With DFT-HSE06, we obtain for ordered Ga$_{0.25}$Al$_{0.75}$N [Cm] a calculated minimum vertical gap between the valence and conduction bands of 4.90 eV, a density ρ of 4.04 g/cm^3 and an energy relative to competing phases of 5 meV atom⁻¹. As measured, Ga0.25Al0.75N (alloy, wurtzite, P63mc) has a band gap of 5.25 eV (film, 300 K, deep-UV photoluminescence).
With r²SCAN+rVV10, we obtain for Ca$_5$Sn$_2$Bi [I4/mcm] a calculated minimum vertical gap between the valence and conduction bands of 0.30 eV and a calculated band gap in the presence of spin-orbit coupling of 0.27 eV.
With DFT-HSE06, we obtain for SrBeSbH [P3m1] a calculated minimum vertical gap between the valence and conduction bands of 2.76 eV and a calculated band gap in the presence of spin-orbit coupling of 1.76 eV.
With DFT-HSE06, we obtain for Na$_3$La$_2$(BO$_3$)$_3$ [Amm2] a calculated minimum vertical gap between the valence and conduction bands of 5.49 eV.
Calculations on Li$_2$ZrTeO$_6$ [R3] with DFT-HSE06 yield a calculated minimum vertical gap between the valence and conduction bands of 5.21 eV.
Calculations on InGaAsP [R3m] with DFT-HSE06 yield a calculated minimum vertical gap between the valence and conduction bands of 0.71 eV.
With DFT-HSE06, we obtain for Al$_2$TeS$_2$ [I4$_1$md] a calculated minimum vertical gap between the valence and conduction bands of 3.68 eV and a calculated band gap in the presence of spin-orbit coupling of 3.46 eV.
Calculations on KGaSb4 [Pnma] with DFT-HSE06 yield a calculated minimum vertical gap between the valence and conduction bands of 0.80 eV and a calculated band gap in the presence of spin-orbit coupling of 0.70 eV.
With DFT-HSE06, we obtain for Cu$_2$ZnGeTe$_4$ [I-42m] a calculated minimum vertical gap between the valence and conduction bands of 0.53 eV and a calculated band gap in the presence of spin-orbit coupling of 0.17 eV.
Calculations on InAl$_2$P$_3$ [Cc] with DFT-HSE06 yield a calculated minimum vertical gap between the valence and conduction bands of 2.50 eV.
With DFT-r2SCAN, we obtain for CaGa$_4$O$_7$ [C2/c] a calculated minimum vertical gap between the valence and conduction bands of 3.33 eV.
With DFT-HSE06, we obtain for Mo2O4(P2O7) [Pnma] a calculated minimum vertical gap between the valence and conduction bands of 4.31 eV and a calculated band gap in the presence of spin-orbit coupling of 4.22 eV.
Calculations on Ca$_3$PdSb$_2$ [Pnma] with DFT-HSE06 yield a calculated minimum vertical gap between the valence and conduction bands of 0.68 eV and a calculated band gap in the presence of spin-orbit coupling of 0.58 eV.
Calculations on SrCoRuO5 [P21/c] with DFT-HSE06 yield a calculated minimum vertical gap between the valence and conduction bands of 1.80 eV.
With DFT-HSE06, we obtain for stannite Cu$_2$CdSiTe$_4$ a calculated minimum vertical gap between the valence and conduction bands of 1.33 eV.
Calculations on silver bismuth sulfide [R-3m] with DFT-HSE06 yield a calculated minimum vertical gap between the valence and conduction bands of 1.78 eV.
With DFT-HSE06, we obtain for double perovskite LiLa$_2$MoO$_6$ a calculated minimum vertical gap between the valence and conduction bands of 1.58 eV.
With DFT-HSE06, we obtain for tellurium tetrafluoride [P2$_1$2$_1$2$_1$] a calculated minimum vertical gap between the valence and conduction bands of 5.91 eV and a calculated band gap in the presence of spin-orbit coupling of 5.69 eV.
With DFT-HSE06, we obtain for stannite Cu$_2$CdSnTe$_4$ a calculated minimum vertical gap between the valence and conduction bands of 0.74 eV and a density ρ of 5.92 g/cm^3. In experiments on it, the density is 6.127 g/cm³ (stannite, 300 K, X-ray).
With DFT-HSE06, we obtain for tetragonal spinel lithium zinc niobate [P4$_3$22] a calculated minimum vertical gap between the valence and conduction bands of 4.73 eV and a calculated band gap in the presence of spin-orbit coupling of 4.58 eV.
Calculations on Ni$_2$Mn$_3$O$_8$ [P6$_3$mc] with r²SCAN+U yield a calculated minimum vertical gap between the valence and conduction bands of 2.07 eV.
With DFT-HSE06, we obtain for Cu$_2$MgIn$_2$S$_5$ [C222$_1$] a calculated minimum vertical gap between the valence and conduction bands of 1.60 eV.
With DFT-HSE06, we obtain for barium yttrium tantalate [I4/m] a calculated minimum vertical gap between the valence and conduction bands of 5.11 eV, a calculated band gap in the presence of spin-orbit coupling of 5.05 eV, a density ρ of 7.09 g/cm^3 and an energy relative to competing phases of -64 meV atom⁻¹. Measurements on Ba2YTaO6 (Fm-3m) find a band gap of 4.6 eV (powder, diffuse reflectance).
With DFT-HSE06, we obtain for BaAg$_2$S$_2$ [P-3m1] a calculated minimum vertical gap between the valence and conduction bands of 1.96 eV and a calculated band gap in the presence of spin-orbit coupling of 1.94 eV.
Calculations on Cu$_2$GeSeS$_2$ [Imm2] with DFT-HSE06 yield a calculated minimum vertical gap between the valence and conduction bands of 0.72 eV.
With DFT-HSE06, we obtain for scheelite-type AgTcO4 [I41/a] a calculated minimum vertical gap between the valence and conduction bands of 3.55 eV, a calculated band gap in the presence of spin-orbit coupling of 3.41 eV, a density ρ of 5.11 g/cm^3 and an energy relative to competing phases of -126 meV atom⁻¹.
Calculations on MgSn$_2$O$_5$ [Cmcm] with DFT-HSE06 yield a calculated minimum vertical gap between the valence and conduction bands of 3.76 eV.
With DFT-HSE06, we obtain for Sr$_2$(O$_2$)F$_2$ [C2/m] a calculated minimum vertical gap between the valence and conduction bands of 5.34 eV and a calculated band gap in the presence of spin-orbit coupling of 5.03 eV.
With DFT-HSE06, we obtain for Ba$_3$Sc$_2$O$_6$ [I4/mmm] a calculated minimum vertical gap between the valence and conduction bands of 3.43 eV.
With DFT-HSE06, we obtain for CuHg$_2$AlTe$_4$ [I-4] a calculated minimum vertical gap between the valence and conduction bands of 1.02 eV and a calculated band gap in the presence of spin-orbit coupling of 0.77 eV.
With DFT-HSE06, we obtain for HgInPSe [Pmn2$_1$] a calculated minimum vertical gap between the valence and conduction bands of 0.66 eV and a calculated band gap in the presence of spin-orbit coupling of 0.61 eV.
Calculations on boron monosulfide [R3m] with DFT-HSE06 yield a calculated minimum vertical gap between the valence and conduction bands of 4.24 eV.